DFT results

At the GGA-PBE level, TaNbAsP (Pmm2, #25) ((001) plane strained biaxially by +1.5%, remaining dimensions unchanged) shows an energy relative to the unstrained structure of 10.06 meV atom⁻¹ and a mean in-plane stress σ$_∥$ (positive = tensile) of 6.418 GPa.
At the GGA-PBE level, Zr$_5$CuPb$_3$ (P6$_3$/mcm, #193) (+1% equibiaxial strain in (0001)) shows a strain along the (0001) plane normal of -0.533 %.
At the PBE+D3(BJ) level, HfPtSe$_4$ (C2/m, #12) ((100) plane strained biaxially by +3.6%, remaining dimensions unchanged) shows a mean nearest-neighbour (NN) spacing of 2.593 Å, a minimum first-shell coordination distance d$_{min}$ of Se of 2.572 Å and a distance from selenium to the furthest atom in its first coordination sphere of 2.698 Å.
At the GGA-PBE level, Ta$_5$Al$_2$C$_3$ (R$\bar{3}$m, #166) (+1% equibiaxial strain in (0001)) shows a density of electronic states g(E) within roughly 0.2 eV on either side of the Fermi level of 0.234 states/eV per atom, an energy relative to the unstrained structure of 3.658 meV atom⁻¹ and a mean in-plane stress σ$_∥$ (positive = tensile) of 4.005 GPa.
When NaCl (Fm-3m) is measured, the volume is 22.43 Å³/atom (298 K, diffraction). According to SevenNet-0 (machine-learned potential), rock-salt NaCl (Fm-3m) has an atomic volume of 23.0 Å^3/atom.
At the GGA-PBE level, LaRe2SiC (Cmcm) shows an atomic volume of 16.6 Å^3/atom.
At the PBE+D3(BJ) level, W$_4$Se$_5$Te$_3$ (P3m1, #156) (-1.5% [1$\bar{1}$00] uniaxial strain) (remark: doubtful) shows an electron effective mass m* of 0.44 mₑ.
According to SevenNet-0 (machine-learned potential), Na2PO8I (P3) has an atomic volume of 28.4 Å^3/atom.
At the LDA level, HfMoN$_2$ (P$\bar{6}$m2, #187) shows an atomic volume of 10.3 Å^3/atom.
At the MACE-MPA-0 (machine-learned potential) level, HfSn$_3$O$_8$ (P$\bar{4}$m2, #115) shows an atomic volume of 11.6 Å^3/atom.
According to GGA-PBEsol, MnP-type NiSi (Pnma, #62) has a density of electronic states g(E) within roughly 0.2 eV on either side of the Fermi level of 0.246 states/eV per atom.
According to GGA-PBE, RbOH (Cmcm, #63) ((001) plane strained biaxially by +2%, remaining dimensions unchanged) (remark: doubtful) has a hole effective mass m$_h$* harmonically averaged over directions of 2.179 mₑ.